| formula | space group | case | functional | theoretical band gap [eV] | experiment |
|---|---|---|---|---|---|
| tungsten copper selenide (WCuSe2) | P6_3mc, No. 186 | - | HISS | 0.00 | - |
| lanthanum tantalum oxide (LaTaO4) | I4_1/amd, No. 141 | - | DD-RSH-CAM | 7.68 | - |
| intermetallic Ni2AuIn3 | Cmmm, No. 65 | - | HSE06 | 0.00 | - |
| CaMnC2O6 | R-3, No. 148 | - | PBEsol+SOC | 2.32 | - |
| ScSbSe3 | P21/m | - | DD-RSH-CAM | 1.19 | - |
| In2TeSe | Cm | - | DSH | 1.39 | - |
| ordered In0.6Ga0.4As0.8Sb0.2 | R3m, No. 160 | - | HISS | 0.00 | - |
| ordered Ga0.8Al0.2As | R3m, No. 160 | - | r2SCAN+rVV10 | 1.11 | Ga0.8Al0.2As (alloy, F-43m): band gap 1.7 eV (film, host layers of quantum well solar cell) |
| zinc nitride (ZnN2) | C2/m, No. 12 | - | r2SCAN+rVV10 | 0.00 | - |
| YAlO2S | P4mm, No. 99 | - | DD-RSH-CAM | 5.45 | - |
| ordered Sn0.5Ge1.5C | Cm, No. 8 | - | HSE06 | 0.00 | - |
| Pb2HgSn3Se6 | C2/m | -2% uniaxial strain along [010] | HSE06 | 0.43 | - |
| cadmium tin oxide (CdSnO3) | P2_1/m, No. 11 | -2.25% uniaxial strain along [010] | LDA | 0.79 | unstrained CdSnO3 (Pnma): band gap 3.0 eV (powder) |
| ordered Cd0.2Mg0.8S0.4Se0.6 | Imm2, No. 44 | - | HSE12s+SOC | 3.01 | - |
| GaAl2N3 | Imm2 | - | HSE06 | 4.51 | GaAl2N3 (alloy, P63mc): band gap 4.87 eV (film, optical transmittance and reflectance) |
| zinc blende ZnSe | - | +1.5% uniaxial strain along [001] | PBE0-1/3 | 3.64 | unstrained ZnSe (F-43m): band gap 2.7 eV (bulk) |